1. Nb2ZrC (P63/mmc): GGA-PBE density of states within about 0.2 eV of the Fermi energy 1.053 states/eV per atom
2. SnO2 (P42/nmc): CHGNet 0.3.0+D3(BJ) (machine-learned potential) atomic volume 11.6 Å³/atom; vs experimental value: SnO2 (P42/mnm): volume 11.91 Å³/atom (diffraction)
3. tetragonal InBSb₂ (P4̄m2), -1% (001) biaxial strain: r2SCAN meta-GGA atomic volume 25.6 Å³/atom
4. TaNb2N3 (Cmmm): GGA-PBEsol calculated electronic band gap 0.00 eV
5. tetragonal Mg₂STe (P4/mmm): HSE06@PBE calculated electronic band gap 1.74 eV
6. rhombohedral Al₂SbAs (R3m), -2.4% biaxial (0001) strain at constant perpendicular cell length: PET-OMat-S (machine-learned potential) strain-induced change in total energy 13.88 meV per atom, average in-plane normal stress (+ tensile, − compressive) -3.623 GPa
7. trigonal W₃Se₄Te₂ (P3m1): optB88-vdW heat of formation -0.08 eV per atom
8. trigonal GaInPSb (P3m1), 1.5 GPa: GGA-PBE (remark: doubtful: so small a gap may close between the k-points) calculated electronic band gap 0.07 eV
9. monoclinic Ga₂AlAg₃S₃Se₃ (Cm): rVV10 atomic volume 23.5 Å³/atom
10. tetragonal NiFeO₂ (P4/mmm): DFT-LDA (remark: doubtful: it includes the strain energy of another functional's geometry) relative energy E_rel (reference: R3̄m ordering) -30.12 meV per atom
11. cubic NiFe₇ (Im3̄m), +1.6% biaxial (111) strain at constant perpendicular cell length: GGA-PBE calculated electronic band gap 0.00 eV
12. C11b WSi₂, [001] axis strained uniaxially by +2%: PET-OMat-S (machine-learned potential) (remark: without LO-TO splitting) highest phonon wavenumber at q = 0 (without LO–TO splitting) 408 cm^-1; vs experimental value: WSi2 (I4/mmm): highest zone-centre phonon 450 cm⁻¹ (film, Raman scattering)
13. monoclinic SnHfS₂Se₂ (P2/m): PBE+D3(BJ) D(EF) 0.144 states/eV per atom, isotropic shear modulus μ (Hill approximation) 19.16 GPa, Young's modulus E in the Hill approximation 48.59 GPa
14. tetragonal Al₈Fe₄Lu (I4/mmm): GGA-PBE magnetization M 0.40 Bohr magnetons per atom
15. MnFePt3Ni3 (P4mm): MACE-MPA-0 (machine-learned potential) atomic volume 13.4 Å³/atom
16. tetragonal CdCu₂SiSe₄ (I4̄): GGA-PBE (remark: doubtful: it includes the strain energy of another functional's geometry) heat of formation -0.35 eV per atom
17. monoclinic Ga₃InSe₄ (Cm), -1.6% (100) biaxial strain: r2SCAN+D3(BJ) first-shell Ga bond distance (max.) 2.573 angstrom, lattice strain perpendicular to the (100) planes 1.067 %
18. hexagonal BaS (P6₃/mmc), optimized from the NiAs prototype: vdW-DF-cx atomic volume 32.6 Å³/atom; vs experimental value: BaS (Fm-3m): volume 32.58 Å³/atom (diffraction)
19. Cr2PCl (P-4m2): r2SCAN meta-GGA magnetization M 2.00 Bohr magnetons per atom
20. TaNb2CO2 (Cm): r2SCAN meta-GGA atomic volume 11.4 Å³/atom
21. tetragonal HfBa₂O₄ (I4/mmm), 8 GPa: HSE06@PBE calculated electronic band gap 4.93 eV
22. rhombohedral AlGaIn₂O₆ (R3): MACE-MPA-0 (machine-learned potential) atomic volume 11.2 Å³/atom
23. rhombohedral Pb₂SSe (R3̄m): r2SCAN+rVV10 heat of formation -0.70 eV per atom
24. rhombohedral AlGaSb₂ (R3m), [112̄0] axis strained uniaxially by -3%: PET-OMat-S (machine-learned potential) strain-induced change in total energy 6.998 meV per atom, tension-positive uniaxial stress -2.473 GPa